Simulation summary

Ba31O30(OH)Br (space group No. 1)
functional: PBE0
computed energy gap: 4.24 eV

V16Si16As15Te (space group No. 99)
functional: r2SCAN
computed energy gap: 0.00 eV

Sn3Nb4O16 (space group No. 5)
functional: HSE06
computed energy gap: 4.50 eV

LaYAl2O6 (space group No. 31)
functional: HSE06
computed energy gap: 6.38 eV

NaBiO3 (sodium bismuthate) (space group No. 167)
functional: HSE06
computed energy gap: 2.50 eV
experiment: NaBiO3 (R-3): band gap 2.6 eV

Mg2TaBO6 (space group No. 62)
functional: r2SCAN
computed energy gap: 4.77 eV

Au7GeTcSb7F48 (space group No. 1)
functional: r2SCAN+rVV10
computed energy gap: 1.41 eV

TaW3 (space group No. 12)
functional: r2SCAN
computed energy gap: 0.00 eV

NdTbGaAlO6 (space group P-1)
functional: HSE06
remark: 4f levels left out
computed energy gap: 6.82 eV

Sr3GaN3 (space group No. 176)
functional: HSE06
computed energy gap: 1.44 eV

LiHgZnInSe2S2 (space group P1)
functional: G0W0 with spin-orbit coupling
computed energy gap: 2.29 eV

TlAlO2 (space group R-3m)
functional: HSE06
computed energy gap: 0.00 eV

Ca3ScAlSiS8 (space group P21/c)
functional: r2SCAN
computed energy gap: 2.47 eV

RbCu2VS4 (space group No. 40)
functional: HSE06
computed energy gap: 2.15 eV
experiment: band gap 1.45 eV (optical measurement)

ScGeSe3 (space group No. 148)
functional: HSE06+D3
computed energy gap: 1.76 eV

Cs2CaCl4 (space group No. 139)
functional: HSEsol
computed energy gap: 6.42 eV

LaNb3O6 (space group No. 193)
functional: HSE06
computed energy gap: 2.14 eV

Zr2SnO5 (space group Iba2)
functional: HSE06
computed energy gap: 3.34 eV

Cs11Be3Ge4F13 (space group No. 146)
functional: HSE06
computed energy gap: 2.51 eV

Hg2In8SnSe3S13 (space group Cm)
functional: r2SCAN+rVV10
computed energy gap: 0.67 eV

Y4N2Po3 (space group No. 12)
functional: HSE06
computed energy gap: 0.71 eV

Si9C9F (space group No. 164)
functional: HSE06
computed energy gap: 2.64 eV

InBrF2 (space group No. 74)
functional: G0W0 with spin-orbit coupling
computed energy gap: 3.10 eV

Bi12SnO20 (space group No. 197)
functional: G0W0 with spin-orbit coupling
computed energy gap: 3.45 eV
experiment: band gap 2.86 eV (powder, 295 K, diffuse reflectance)